At the HSE (33% exact exchange) defect energies in mass action level, beryllium-doped GaAs with a dopant concentration of 10^18.45 cm⁻³, grown at 830 °C and anion share 0.33 shows a log₁₀ of the free-hole density n$_h$ in cm⁻³ of 18.45 and a dopant supersaturation of -0.527 eV.
At the r2SCAN+rVV10 level, the (11-1) surface of SiO2 (C2/m) (remark: may be polar) shows a surface formation energy of 1.63 J/m^2. When SiO2 (amorphous) is measured, the mean surface energy is 0.26 J/m² (296 K, total surface energy (enthalpy), heat of solution).
At the r2SCAN+rVV10 level, HgZnO2 (R-3m) shows a total magnetic moment per atom of 0.00 μB/atom.
According to r2SCAN meta-GGA, Ni3Cu2Be4Zn2 (I4/mmm) has a theoretical density of 7.11 g/cc, a decomposition energy ΔE$_d$ (compound minus competing phases) of 21 meV per atom, a cohesive energy per atom of 3.92 eV/atom and a density of states at the Fermi energy of 0.33 per eV per atom.
At the r2SCAN+rVV10 level, the SnS$_2$(311) surface (Fd$\bar{3}$m) shows a surface formation energy of 0.55 J/m^2.
At the PBEsol ΔSCF, scaled to measurement level, Na2CaP4O12 (P4/nbm) shows a position of the lowest-energy 4f-5d absorption band of trivalent cerium of 3.83 eV and an emission energy E$_{em}$ of the 5d → 4f transition of Ce³⁺ of 3.74 eV.
According to r2SCAN meta-GGA, YAgS$_2$ (Pm) has a total magnetic moment per atom of 0.00 μB/atom.
At the r2SCAN meta-GGA level, scheelite-type TmVO$_4$ shows a theoretical density of 6.94 g/cc and a decomposition energy ΔE$_d$ (compound minus competing phases) of 22 meV per atom.
According to r2SCAN+U ΔSCF, scaled to measurement, Sr$_2$BeBr$_6$ (C2) has an estimated energy of the first 4f–5d absorption band of Eu²⁺ of 3.12 eV.
At the VASP (PBEsol with hybrid band edges) level, Si, doped with 10^20.3 cm⁻³ Ga, grown at 1200 °C (remark: in holes, at the solubility limit) shows a base-10 logarithm of the doping limit per cm³ of 20.04.
At the ΔSCF r2SCAN level, the charge-neutral OV centre in cubic (3C) SiC subjected to (+1.8, +1.8, 0)% strain shows a ZPL energy of 1.006 eV.
According to r2SCAN meta-GGA, SrCa2Pd (Cmcm) has a total magnetic moment per atom of 0.00 μB/atom.
According to our DFT code (LDA), diamond (111) terminated with ⅓ ML each of F, N and OH under +2% strain has an energy of grafting of 0.997 eV per site, an ionisation potential I$_p$ of 6.49 eV and an E$_{vac}$ − E$_{CBM}$ of 2.50 eV.
According to r2SCAN meta-GGA, DyAlO$_3$ (R$\bar{3}$c) has an enthalpy of formation of -3.65 eV/atom. Measurements on DyAlO3 (perovskite, Pnma) find a formation enthalpy of -1794.6 kJ/mol, or -3.72 eV/atom (298 K).
At the learned potential, on a structure that it relaxed and DFT didn't level, the (11-20) surface of TlV6S8 (P-3) shows a MLIP adsorption energy of H (MLIP-relaxed structure, no DFT relaxation) of -0.35 eV.
According to HSE (33% exact exchange) defect energies in mass action, GaAs, doped with 10^18 cm⁻³ Ge, grown at 1000 °C with anion share 0 and 10^−3.5 bar of hydrogen, annealed at 350 °C has a log₁₀ of the free-hole density n$_h$ in cm⁻³ of 17.78, a log10(compensating charge concentration [cm^-3]) of 14.15, a common logarithm of the solubility per cubic centimeter of 20.14 and a dopant supersaturation of -0.941 eV.
According to HSE06 hybrid DFT, K$_3$V$_5$O$_{14}$ (P31m) has a calculated E$_{gap}$ of 3.53 eV.
According to r2SCAN meta-GGA, Re$_4$Ga$_5$Si$_3$ (P4mm) has an atomic volume of 13.8 A^3/atom.
At the TASK level, MgF$_2$ (P$\bar{3}$1m) shows a calculated E$_g$^dir − E$_g$ (TASK) of 0.00 eV.
According to r2SCAN+rVV10, the (10-14) surface of CsPd3Te2 (R-3m) (another cut) (remark: perhaps lowered by a distortion) has a surface formation energy of 0.03 J/m^2.
According to r2SCAN meta-GGA, BaYPd$_2$ (Pmmn) has an enthalpy of formation of -0.71 eV/atom.
According to RPBE, Os3Pt/Os(0001), 150 °C, 100 Pa (remark: counted from water less hydrogen) has an energy of adsorbed oxygen of -0.20 eV.
According to r2SCAN+rVV10, LiCu (Pm$\bar{3}$m) has a total magnetic moment per atom of 0.00 μB/atom.
According to r2SCAN+rVV10, K$_2$BaO$_2$ (P$\bar{4}$m2) has an atomic volume of 22.9 A^3/atom.
According to r2SCAN meta-GGA, Hf$_7$N$_8$ (R$\bar{3}$m) has a theoretical density of 12.71 g/cc, a cohesive energy per atom of 7.34 eV/atom and a density of states at the Fermi energy of 0.082 per eV per atom.
According to r2SCAN meta-GGA, Ir$_5$In$_2$GeB$_2$ (P4/mbm) has a theoretical density of 15.56 g/cc, a decomposition energy ΔE$_d$ (compound minus competing phases) of 146 meV per atom, a cohesive energy per atom of 5.82 eV/atom and a density of states at the Fermi energy of 0.34 per eV per atom.
At the DFT (PBE) level, the BaAu$_2$(10$\bar{1}$1) surface (P6/mmm) shows a vacuum work function of 2.98 eV.
According to r2SCAN+rVV10, CaHgO$_2$ (P6$_3$/mmc) has an enthalpy of formation of -1.96 eV/atom.
According to VASP (PBE+U), Al$_{12}$Ga$_{22}$In$_2$N$_{36}$:Hg has a classical barrier for hole capture of 0.323 eV and a radiative electron-capture coefficient C$_n$ of 0.279 10⁻¹³ cm³/s.
At the HSE06 hybrid DFT level, Hf2N2Po (Immm) shows a calculated E$_{gap}$ of 0.82 eV.
According to r2SCAN meta-GGA, Zr4Al3 (P6/mmm) has an enthalpy of formation of -0.51 eV/atom.
At the PBE in a virtual crystal level, strained W–4Re (glide component −1%) shows an unstable stacking energy γ$_{us}$ of 2.13 J/m^2, a tetragonal shear constant C′ of 166 GPa and a Peierls stress of 1.50 GPa.